As measured, SrLi2GeS4 (I-42m) has a band gap of 3.75 eV (powder, optical absorption edge). We ran evGW0 on SrLi₂GeS₄ (I4̄2m, #121) and found that its calculated band gap is 4.32 eV.
We ran HSE06 on W₅CrY₃₆O₇₂ (P1̄, #2) and found that its calculated band gap is 2.07 eV.